First-principles data

r2SCAN gives LaCe2H6 (space group Immm) a largest atom-resolved magnetic moment of 0.92 Bohr magnetons, a saturation magnetic polarisation Js of 0.00 T, a spin polarization ratio at the Fermi energy (absolute value) of 0.00 % and an E(lowest non-FM order) − E(FM) of -16 meV per magnetic atom. r2SCAN predicts that VPO5 (space group P6_3/m) has a density of 2.90 g/cm3, an energy relative to competing phases of 360 meV per atom and an energy of cohesion of 5.25 eV/atom. r2SCAN predicts that lutetium beryllium oxide (Lu2BeO4) (space group Fd-3m) has a shear modulus μ of 80 GPa and an E-modulus of 203 GPa. r2SCAN+rVV10 predicts that zirconium niobium sulfide (ZrNbS3) (space group Cm) has a density of 4.92 g/cm3, an energy of cohesion of 6.05 eV/atom and a density of states at the Fermi level of 0.012 per eV per atom. r2SCAN predicts that yttrium cobalt hafnium nitride (YCoHfN3) (space group Pnma) (remark: the magnetic order is undecided) has a net magnetization of 0.2 μ_B/atom. r2SCAN gives sodium aluminum telluride (NaAlTe2) (space group C2) a density of 3.34 g/cm3, an energy relative to competing phases of 51 meV per atom and an energy of cohesion of 3.09 eV/atom. r2SCAN predicts that NaNd2Ir3O11 (space group Pn-3) (along: 1 0 0) has a σ_ideal for tension along a cube edge of 20.9 GPa and an elongation at peak tensile stress of 18 %. r2SCAN predicts that the (001) surface of TcMn2Fe (space group Pmmm) has a surface energy σ of 2.4 J m⁻². PBEsol gives Bi2O3 (space group P31c) a K0 of 46 GPa. In experiments on it, the bulk modulus is 32.8 GPa (equation of state from high-pressure diffraction). r2SCAN+rVV10 predicts that SnN2O6 (space group P21) has an E_form of -0.7 eV/atom. HSEsol predicts that potassium tantalum bromide (K2Ta3Br9) (space group C2/m) has a calculated smallest direct band-gap energy Eg,dir of 1.88 eV, a density of 5.36 g/cm3 and an energy relative to competing phases of -22 meV per atom. r2SCAN+U gives vanadium oxide (V3O7) (space group C2/c) a density of 3.59 g/cm3 and an energy relative to competing phases of 1 meV per atom. In the lab, it shows a density of 3.61 g/cm³. r2SCAN gives magnesium tantalum nitride (Mg4TaN4) (space group P-1) an E_form of -1.1 eV/atom. r2SCAN predicts that the (101) surface plane of lithium niobium phosphide (Li5NbP3) (space group Imm2) has a surface energy σ of 0.6 J m⁻². r2SCAN gives Heusler Ni2ZrGa (space group Fm-3m) an ω_log (r2SCAN) of 5.3 meV, a r2SCAN London penetration depth λL in the clean limit of 78 nm, a ξ0 (clean limit, r2SCAN) of 14 nm, a Fermi-surface variation of the superconducting energy gap Δ calculated with r2SCAN of 38 % and a twice the first moment of the Eliashberg function α²F(ω) in r2SCAN of 153 meV². r2SCAN+rVV10 predicts that Mg2(CH2O2N)(BO3) (space group C2) has a mean atomic volume of 13 Å³ per atom. r2SCAN predicts that calcium indium oxide (CaIn2O2) (space group P-3m1) (non-spin-polarized) has a density of 5.54 g/cm3, an energy of cohesion of 4.30 eV/atom and a density of states at the Fermi level of 0.215 per eV per atom. r2SCAN predicts that strontium magnesium aluminum nitride (Sr2MgAlN3) (space group P6_3mc) has an E_form of -0.9 eV/atom. HSE06 predicts that CsK4BaMg8Ga8(NO)F48·2H2O (space group P1) has a calculated band-gap energy of 3.8 eV. HSE06 predicts that nickel cobalt oxide (Ni3CoO4) (space group R-3m) has a HSE06 Young's modulus of 259 GPa, an elastic shear modulus μ at the HSE06 level of 100 GPa and an incompressibility of 207 GPa. PET-MAD, harmonic, on a structure that the potential relaxed and DFT didn't predicts that barium strontium hafnium nitride (BaSrHf2N4) (space group P2_1/m) has a lowest Γ-point optical phonon frequency from a machine-learned potential (negative if imaginary) of 78 cm⁻¹, a MLIP highest zone-center phonon frequency without the non-analytical correction of 719 cm⁻¹, a minimum phonon frequency over cell-doubling q-points with a machine-learned interatomic potential (negative values denote imaginary frequencies) of 47 cm⁻¹, a frequency of the most unstable phonon mode with a machine-learned interatomic potential (negative, or 0 if all modes are stable) of 0 cm⁻¹, a highest phonon frequency from a machine-learned interatomic potential of 733 cm⁻¹ and a ⟨ωph⟩ (ML potential) of 287 cm⁻¹. r2SCAN+DMFT at 600 K with a fixed double counting, paramagnetic gives iron telluride (FeTe2) (space group Pnma) (double counting: fixed, bands: r2scan, kelvin: 600) a largest long-time local moment (z component, paramagnetic DMFT) of 0.00 Bohr magnetons and a largest instantaneous local magnetic moment along one axis from DMFT of 1.42 Bohr magnetons. r2SCAN gives TiGaSn (space group P2) an E_form of -0.3 eV/atom. PBEsol predicts that magnesium chromium silicide (MgCrSi) (space group P4/nmm) has a density of 3.75 g/cm3, an energy relative to competing phases of 181 meV per atom and a density of states at the Fermi level of 0.56 per eV per atom. r2SCAN gives intermetallic VOs2 (space group I4_1/amd) a K0 of 334 GPa. r2SCAN predicts that barium nickel ruthenium telluride (Ba2NiRuTe6) (space group P2_1/m) has a net magnetization of 0.0 μ_B/atom. r2SCAN gives calcium yttrium tungsten silicide (Ca3YW6Si8) (space group P1) a mean atomic volume of 17 Å³ per atom. r2SCAN gives bismuth sulfide (Bi2S5) (space group C2) a net magnetization of 0.0 μ_B/atom. the learned potential PET-MAD, at its own relaxed structure and not DFT's gives intermetallic IrZn5 (space group R32) a mean atomic volume of the MLFF-optimized structure of 13.76 Å³ per atom, a ML-potential energy of formation for structures optimised with the same potential of -0.232 eV/atom and a MLIP energy above competing phases (MLIP-relaxed structures) of 23 meV per atom. r2SCAN+rVV10 gives NiAgZnBi2 (space group P1) a mean atomic volume of 22 Å³ per atom. r2SCAN predicts that Sr2Fe2AsO3 (space group P4/nmm) has a calculated band-gap energy of 0.2 eV. r2SCAN gives MnGeSi2N5 (space group P2_1/c) a mean atomic volume of 11 Å³ per atom.